Simulation summary

GaAs [P42/mnm], +1.2% biaxial strain in the (001) plane by LDA -> atomic volume 24 Å³/atom; vs experimental value: unstrained GaAs (F-43m): volume 22.59 Å³/atom (diffraction)
wolframite-type scandium tantalate, -3% uniaxial deformation along [010] by vdW-DF-cx -> atomic volume 11 Å³/atom
Ga5PAs2Sb2 [R3m] by r²SCAN -> atomic volume 25 Å³/atom
AgO2Sc [P63/mmc] by PET-OMat-S+D3(BJ) (machine-learned potential) -> atomic volume 14 Å³/atom
ZnCdHg2SeS2Te [Pm] by N12 -> atomic volume 27 Å³/atom
C6Hf2Ta3V [P3m1] by HSE06 -> atomic volume 11 Å³/atom
aluminum phosphate (AlPO4) [P21] by HSE06 -> atomic volume 16 Å³/atom; vs experimental value: AlPO4 (P3121): volume 12.86 Å³/atom (diffraction)
Au3Li [Pm-3m] by SCAN -> atomic volume 16 Å³/atom; vs experimental value: volume 15.68 Å³/atom (diffraction)
Ag3Au3O4 [R-3m] by AM05 -> atomic volume 16 Å³/atom
AgCaNiSi2 [F222] by MACE-MPA-0 (machine-learned potential) -> atomic volume 17 Å³/atom
LaSSeTl [P-6m2] by r²SCAN+rVV10 -> atomic volume 30 Å³/atom
V2Zr [I4/mmm] by LDA -> atomic volume 16 Å³/atom; vs experimental value: V2Zr (Fd-3m): volume 17.23 Å³/atom (diffraction)
AsCo4Eu2P3 [Amm2] by HSE06 -> atomic volume 16 Å³/atom
AgAuZn2Zr2 [P-6m2] by r²SCAN -> atomic volume 18 Å³/atom
BaLa [P-6m2] by r²SCAN -> atomic volume 47 Å³/atom
In7P5Sb2 [R3m] by HSE06 -> atomic volume 28 Å³/atom
LiZrPtIn [F-43m], -1% biaxial strain in the (001) plane by MACE-MPA-0 (machine-learned potential) -> atomic volume 17 Å³/atom
D019 Fe3Ga [P63/mmc], -0.8% biaxial strain in the (10-10) plane by PET-OMat-S (machine-learned potential) -> atomic volume 12 Å³/atom; vs experimental value: unstrained Fe3Ga (Pm-3m): volume 12.45 Å³/atom (diffraction)
CdCu [P-6m2] by r²SCAN (remark: doubtful) -> atomic volume 16 Å³/atom
Ni2OSe [Fmmm] by HISS -> atomic volume 14 Å³/atom
Ca2SiSr [P4/mmm] by HSE12s -> atomic volume 35 Å³/atom
wurtzite boron phosphide by PET-OMat-S+D3(BJ) (machine-learned potential) -> atomic volume 11 Å³/atom; vs experimental value: BP (F-43m): volume 11.68 Å³/atom (diffraction)
Ni3Sn [I4/mmm], (110) biaxial strain, ε = -1% by r²SCAN -> atomic volume 12 Å³/atom; vs experimental value: unstrained Ni3Sn (Fm-3m): volume 13.37 Å³/atom (diffraction)
Pd5Sr [P6/mmm] by PET-OMat-S (machine-learned potential) -> atomic volume 19 Å³/atom; vs experimental value: volume 18.66 Å³/atom (diffraction)